- PdNiAg₂ (Pmmm): PBE bulk modulus K 126 GPa
- GeSi3O8 (Immm): PBE mean high-frequency relative permittivity 3.684, long-wavelength index of refraction (isotropic average) 1.919
- LaTe3 (Cmcm), sheet, 1 layer: PBE+D3(BJ) enthalpy of formation -1.0 eV/atom
- K2Mg5Sn3 (I4/mmm), Au substituting for Mg (14-fold site), 10% Au: PBE electronic density of states near the Fermi level (within about 0.4 eV) 0.396 states/eV per atom
- BaFe₂P₂ (I4/mmm): PBEsol unit-cell edge length a 3.781 Å, c lattice constant 12.13 Å, ρ 5.954 g/cm3, average nearest-neighbor distance 2.405 Å, shortest interatomic distance 2.180 Å [experiment: a = 3.844 Å (single crystal, single-crystal X-ray diffraction)]
- HfZrTiN₃ (Imm2), (0 1 0)-oriented surface, 4.4 Å thick film: PBEsol electron work function 2.7 eV
- ScInGaAlN₄ (Pm): PET-OMat-S (machine-learned potential) volume per atom 13 Å3/atom
- ordered W₀.₅Mo₀.₅Se₂ (P6̄m2), substitutional Sc impurity at the W site (Sc_{W}), on 1 of 4 sublattice sites: SevenNet-0 (machine-learned potential) (remark: doubtful: it includes the strain energy of another functional's geometry) ΔE_sub -1.2 eV